Simulation summary

We ran PBEsol on Na2HgCl3I in P1 (on the lattice of Ag2HgCl3I) (remark: without LO-TO splitting) and found that its ω$_{max}$(Γ) is 252 cm-1.
We ran optPBE-vdW on ordered CdS$_{0.5}$Se$_{0.5}$ in R3m and found that its volume per atom is 28.2 Å3/atom.
We ran PBE0 on B2NP in Pmn21 (at 6 GPa) and found that its calculated direct gap E$_g$,dir is 2.358 eV.
We ran MACE-MPA-0 (machine-learned potential) on Fe$_3$Ga$_2$InIr$_3$Ti$_3$ in Imm2 and found that its volume per atom is 14.2 Å3/atom.
We ran HSE06 on YSc2Au3 in P4/mmm and found that its calculated band-gap energy is 0.00 eV.
When Al$_2$MnS$_2$Se$_2$ in P1 is calculated with GW (G0W0 from HSE06), the calculated band-gap energy is 4.13 eV.
When BaSrZr2O6 in P-6m2 is calculated with r²SCAN+rVV10, the calculated band-gap energy is 3.65 eV.
When Cu$_2$MnS$_3$SiTe in Cm is calculated with r²SCAN+rVV10 (remark: not the ground state), the net magnetization is 0.62 μB per atom.
When Cd$_5$Se$_4$Te$_2$Zn in Cm is calculated with Stillinger-Weber (force field), the bulk modulus B is 52 GPa.
We ran PBEsol+SOC on VSb$_2$ (vanadium diantimonide) in I4/mcm (in the FeSb$_2$ lattice) and found that its density of states N(E) averaged over approximately E$_F$ ± 0.2 eV is 0.904 states/eV per atom.
We ran PBEsol on PtPb in P63/mmc and found that its calculated band-gap energy is 0.00 eV.
When FeInMn$_2$ in F$\bar{4}$3m is calculated with r²SCAN+rVV10 (remark: not the ground state), the density of states N(E) averaged over approximately E$_F$ ± 0.2 eV is 1.030 states/eV per atom, the Fermi velocity averaged over the Fermi surface is 2.937 10⁵ m/s, the spin polarisation in the vicinity of the Fermi level is -67.67 % and the largest on-site spin moment is 3.815 μB.
We ran PET-MAD-S 1.6 (machine-learned potential) on Hf4Pd in I4/mmm (on the lattice of Ti4Pd) and found that its frequency of the lowest Γ-point optical mode (negative values denote imaginary frequencies) is 96.21 cm-1.
When Cd$_4$Mg$_2$S$_3$Se$_3$ in Cm is calculated with rev-vdW-DF2, the calculated band-gap energy is 0.40 eV.
When GaS (gallium monosulfide) in R3m (biaxially strained by +1.5% in the (0001) plane) is calculated with HSE06+D3(BJ), the calculated band-gap energy is 2.23 eV. Experimentally, GaS (3-layer polytype, R3m) has a band gap of 2.53 eV (nanostructure, optical).
We ran rVV10 on La2InSbTe6 in Cm and found that its ΔE$_f$ is -0.78 eV atom⁻¹.
We ran GFN1-xTB (tight binding) on GaAs (gallium monoarsenide) in P6$_3$/mmc and found that its volume per atom is 19.8 Å3/atom. Experimentally, GaAs (F-43m) has a volume of 22.59 Å³/atom (diffraction).
When Ag3Ga in Pm-3m (+0.8% biaxial strain in the (111) plane) is calculated with LDA, the volume per atom is 15.9 Å3/atom.
When Li3AgSr4As4 in I-42m is calculated with r²SCAN (remark: doubtful), the CBM effective mass is 0.32 mₑ.
When HfIrRh$_2$ in P4/mmm is calculated with r²SCAN, the unit cell dimension a is 3.924 Å, the length of lattice vector c is 3.926 Å, the calculated density is 15.84 g cm⁻³ and the average nearest-neighbor distance is 2.775 Å.
When BaIn2Ga2 in I4/mmm (+3.6% biaxial strain in the (110) plane, other dimensions held) is calculated with OFR2, the density of states N(E) averaged over approximately E$_F$ ± 0.2 eV is 0.276 states/eV per atom, the strain energy per atom is 21.21 meV per atom and the mean in-plane stress σ$_∥$ (positive = tensile) is 3.543 GPa.
We ran AM05 on C$_3$Lu$_2$N$_6$ in R32 (biaxially strained by +2.25% in the (10$\bar{1}$0) plane) and found that its volume per atom is 15.4 Å3/atom. As measured, unstrained C3Lu2N6 (R32) has a volume of 15.16 Å³/atom (293 K, diffraction).
We ran PBE0 on pyrite-type RuS2 in Pa-3 (at 6 GPa) and found that its calculated direct gap E$_g$,dir is 2.933 eV. In the lab, RuS2 (Pa-3) at ambient pressure shows a smallest direct gap of 1.85 eV.
When SbNO in Cc is calculated with LDA, the calculated band-gap energy is 1.19 eV.